tetragonal Br2Cl4PdTl2 (I4/mmm) | HSE06 | calculated widest band gap in the vicinity of the Fermi level 1.338 eV | calculated E_gap (HOMO-LUMO) 1.338 eV
Ga3SSeTe, 2D sheet | HSE06 | calculated widest band gap in the vicinity of the Fermi level 2.245 eV | calculated E_gap (HOMO-LUMO) 2.245 eV
BaIrPdO6 (P312), neutral Ba interstitial, 27-atom cell | r²SCAN+rVV10 | calculated widest band gap in the vicinity of the Fermi level 0.269 eV | calculated E_gap (HOMO-LUMO) 0.000 eV
CaO | HSE06 | calculated widest band gap in the vicinity of the Fermi level 5.318 eV | calculated E_gap (HOMO-LUMO) 5.318 eV; vs experimental value: band gap = 6.9 eV (rocksalt)
orthorhombic CdCsKSn (Amm2), neutral potassium monovacancy, 32-atom cell | r²SCAN+D3(BJ) | calculated widest band gap in the vicinity of the Fermi level 0.219 eV | calculated E_gap (HOMO-LUMO) 0.000 eV
MoTe2, aluminum substituting for molybdenum in a sheet, 1 in 12 | HSE06 (remark: doubtful) | calculated widest band gap in the vicinity of the Fermi level 0.831 eV | calculated E_gap (HOMO-LUMO) 0.831 eV
rhombohedral KP3Zn4 (R-3m), arsenic substituting for phosphorus (6-fold site), 1 in 12 | r2SCAN | calculated widest band gap in the vicinity of the Fermi level 0.706 eV | calculated E_gap (HOMO-LUMO) 0.706 eV
wurtzite ZnSe (P63mc), Sc substituting for Zn, 1 in 24 | HSE06 (remark: doubtful: the moment doesn't fit the electron count, so bands are partly filled on this k-mesh) | calculated widest band gap in the vicinity of the Fermi level 2.488 eV | calculated E_gap (HOMO-LUMO) 0.000 eV | net spin magnetization integrated over the cell 0.750 μ_B | maximum local spin moment 0.548 μ_B; vs experimental value: undoped ZnSe (wurtzite, P63mc): band gap = 2.8 eV (0 K, direct)
tetragonal BaLa2O5Zn (I4/mcm), calcium substituting for barium, 1 in 4 | HSE06 | calculated widest band gap in the vicinity of the Fermi level 4.787 eV | calculated E_gap (HOMO-LUMO) 4.787 eV; vs experimental value: BaLa2O5Zn (I4/mcm): optical gap = 4.7 eV (roughly, from a Tauc plot for an indirect gap, at an unstated temperature, by diffuse reflectance, on a powder)
rhombohedral CdS7Zn6 (R3m) | LDA | calculated widest band gap in the vicinity of the Fermi level 1.395 eV | calculated E_gap (HOMO-LUMO) 1.395 eV
cubic InMgRhZr (F-43m) | HSE06 | calculated widest band gap in the vicinity of the Fermi level 0.762 eV | calculated E_gap (HOMO-LUMO) 0.762 eV
monoclinic O4ScTa (P2/m) | RS-DDH | calculated widest band gap in the vicinity of the Fermi level 5.695 eV | calculated E_gap (HOMO-LUMO) 5.695 eV